First-principles data

- Ag3HfF7 [Cm]: LC-ωPBE (remark: without LO-TO splitting) ω_max(Γ) 552 1/cm
- Pb6S5Te [C2/m]: rev-vdW-DF2 (remark: without LO-TO splitting) ω_max(Γ) 202 1/cm
- tetragonal HfPd₂Ag [P4/mmm]: PET-OMat-S (machine-learned potential) (remark: without LO-TO splitting) ω_max(Γ) 179 1/cm
- YAg4Ga [F-43m]: PBEsol (remark: without LO-TO splitting) ω_max(Γ) 268 1/cm
- InAl2SbAs2 [P3m1]: PBEsol (remark: without LO-TO splitting) ω_max(Γ) 360 1/cm
- orthorhombic La₂Br₄ICl [Amm2], +3.6% shear strain between [010] and [100]: PBEsol (remark: without LO-TO splitting) ω_max(Γ) 216 1/cm
- SrZrP2O8 [P-3m1]: SevenNet-0 (machine-learned potential) (remark: without LO-TO splitting) ω_max(Γ) 1162 1/cm
- tetragonal In₄N₂PAs [I4̄], +3% biaxial strain in the (001) plane, other dimensions held: r²SCAN (remark: without LO-TO splitting) ω_max(Γ) 461 1/cm
- monoclinic Y₂AlInO₆ [P2₁/c], on the lattice of Sc2AlInO6: PBEsol (remark: without LO-TO splitting) ω_max(Γ) 751 1/cm
- orthorhombic SnHg₃Se₂Te₂ [Fmm2], on the lattice of SnPb3Se2Te2: MACE-MPA-0 (machine-learned potential) (remark: without LO-TO splitting) ω_max(Γ) 175 1/cm
- MoN2F4 [P-1], -1.6% uniaxial strain along [100]: r²SCAN+rVV10 (remark: without LO-TO splitting) ω_max(Γ) 2417 1/cm
- tetragonal VPd₂Ag [P4/mmm]: PBEsol (remark: without LO-TO splitting) ω_max(Γ) 271 1/cm
- tetragonal ZrTiCo₂Cu₂In₂ [P4̄m2]: PBEsol (remark: without LO-TO splitting) ω_max(Γ) 237 1/cm
- orthorhombic YNiB₂ [Amm2], at 4 GPa: PBEsol (remark: without LO-TO splitting) ω_max(Γ) 1030 1/cm
- monoclinic CdIn₂Te₂Se₂ [C2]: HSE06 (remark: without LO-TO splitting) ω_max(Γ) 201 1/cm
- InGaAsSb [Pmm2], -4.5% uniaxial strain along [100]: r²SCAN (remark: without LO-TO splitting) ω_max(Γ) 245 1/cm
- orthorhombic Pb₂Sb₂O₄BrCl [Amm2], +0.8% uniaxial strain along [001]: r²SCAN (remark: without LO-TO splitting) ω_max(Γ) 571 1/cm
- tetragonal Mg₄AlSn [P4/mmm]: PET-MAD-S 1.6 (machine-learned potential) (remark: without LO-TO splitting) ω_max(Γ) 269 1/cm
- tetragonal Li₂LaAlO₄ [I4̄2m]: r²SCAN+D3(BJ) (remark: without LO-TO splitting) ω_max(Γ) 706 1/cm
- Al2CO [P-4m2]: PBEsol (remark: without LO-TO splitting) ω_max(Γ) 803 1/cm
- tetragonal Sc₂GaAlN₄ [P4mm]: HSE06 (remark: without LO-TO splitting) ω_max(Γ) 791 1/cm
- rhombohedral Cu₂TeI₆ [R3̄]: optB88-vdW (remark: without LO-TO splitting) ω_max(Γ) 179 1/cm
- orthorhombic BaPdIn₂ [Cmcm]: PET-MAD-S 1.6 (machine-learned potential) (remark: without LO-TO splitting) ω_max(Γ) 152 1/cm
- trigonal Cu₂ZrP₂ [P3̄m1], on the lattice of Cu2ZrAs2: r²SCAN (remark: without LO-TO splitting) ω_max(Γ) 298 1/cm
- orthorhombic MoPt₃ [Pmmn], +0.8% biaxial strain in the (100) plane: MEAM (force field) (remark: without LO-TO splitting) ω_max(Γ) 230 1/cm
- monoclinic Ir₂Ag₅ [C2/m]: PET-OMAD-S (machine-learned potential) (remark: without LO-TO splitting) ω_max(Γ) 198 1/cm
- orthorhombic Na₄Au₂PAs [Amm2]: PET-OMat-S (machine-learned potential) (remark: without LO-TO splitting) ω_max(Γ) 316 1/cm
- rhombohedral TaNbCo₃Ag [R3m], on the lattice of TaNbCo3Cu: r²SCAN (remark: without LO-TO splitting) ω_max(Γ) 448 1/cm
- triclinic nickel orthovanadate [P1̄]: r²SCAN (remark: without LO-TO splitting) ω_max(Γ) 920 1/cm [measured: Ni3V2O8 (orthorhombic Kagome-staircase, Cmce): highest zone-centre phonon = 885 cm⁻¹ (powder, 300 K, FTIR transmission)]
- orthorhombic ZnInAlO₄ [Imma]: PET-MAD-S 1.6 (machine-learned potential) (remark: without LO-TO splitting) ω_max(Γ) 668 1/cm
- cubic calcium hexafluoroplumbate [Fm3̄m], at 2 GPa: BLYP (remark: without LO-TO splitting) ω_max(Γ) 554 1/cm
- Ta2AlC MAX phase [P63/mmc], +2.4% biaxial strain in the (10-10) plane: r²SCAN (remark: without LO-TO splitting) ω_max(Γ) 674 1/cm